Simulation summary

formula  symmetry  case  functional  V/N [Å3/atom]  expt.
Ta₂CaSrBa₂O₉  P3̄m1  -  OFR2  14.3  -
ordered Mg₀.₅Zn₁.₅GeO₄  R3̄m  -  HSE06 hybrid DFT  10.3  -
ZnTe  P6₄22  +2.25% uniaxial strain along [0001]  HSE06 hybrid DFT  26.4  unstrained ZnTe (F-43m): volume 28.22 Å³/atom (diffraction)
Pt₂CaGe₂  I4/mmm  -  r2SCAN meta-GGA  19.0  -
HgCd₅S₄Te₂  P1  -  PET-MAD-S 1.6 (machine-learned potential)  28.4  -
LuLaO₃  P6̄m2  -  r2SCAN meta-GGA  20.0  -
ordered Sc₀.₂₅Ga₀.₅Al₀.₂₅N  P3m1  -  r2SCAN meta-GGA  11.9  -
RuYLa₂Ca  P4/mmm  -  MACE-MPA-0 (machine-learned potential)  35.0  -
BiSr₂F₂  I4/mmm  -  HSE06 hybrid DFT  24.0  -
Cu₂MgGeTe₄  I4̄2m  +1.5% biaxial strain in the (001) plane  HSE06 hybrid DFT  28.9  -
LaCoPoO6  P312  -  PET-MAD-S 1.6 (machine-learned potential)  13.6  -
ZrS₂  R3̄m  -  DFT-LDA  21.3  -